DFT results

- ordered CuIn0.5Al0.5O2 (P-3m1, no. 164): DFT-PBE average volume per atom 12.2 Å³/atom
- ordered PtGe0.375Si0.625 (Pm, no. 6), -1% [100] uniaxial strain: DFT-r2SCAN average volume per atom 15.6 Å³/atom
- TiMoRu2 (P4/mmm): AM05 average volume per atom 14.2 Å³/atom
- NiAuSn8 (C222): DFT (LDA) average volume per atom 22.9 Å³/atom
- D019 MoRh3: DFT-PBE average volume per atom 14.3 Å³/atom; vs measured: volume = 14.02 Å³/atom (diffraction)
- ordered ZrGe0.5Si0.5O4 (P3, no. 143), +1.5% [11-20] uniaxial strain: DFT-PBEsol average volume per atom 24.1 Å³/atom
- Sr3SnSe (P3m1, no. 156): DFT-PBEsol average volume per atom 37.2 Å³/atom
- TiGe2TaO6 (Fm-3m, no. 225): DFT-PBEsol average volume per atom 12.0 Å³/atom
- Cd2Zn3S3Se2 (R3m): DFT-PBEsol average volume per atom 22.7 Å³/atom
- Cu2PbGeS4 (I-4, no. 82), biaxially strained by +1.2% in the (001) plane: DFT-r2SCAN average volume per atom 21.9 Å³/atom
- SiO2 (P6222), +1.6% biaxial strain in the (11-20) plane: non-SCC DFTB (tight binding) average volume per atom 13.2 Å³/atom; vs measured: unstrained SiO2 (P6222): volume = 13.23 Å³/atom (diffraction)
- Ba2AgSb (Fm-3m): SevenNet-l3i5 (machine-learned potential) average volume per atom 37.3 Å³/atom